First-principles data

DFT-PBEsol run on Ge3Si in P-4m2, -1.5% biaxial strain in the (001) plane finished: volume per atom = 22 Å³/atom
PET-OMAD-S (machine-learned potential) run on rocksalt BaSe in Fm-3m, #225 finished: volume per atom = 35 Å³/atom; vs experiment: volume = 35.94 Å³/atom (diffraction)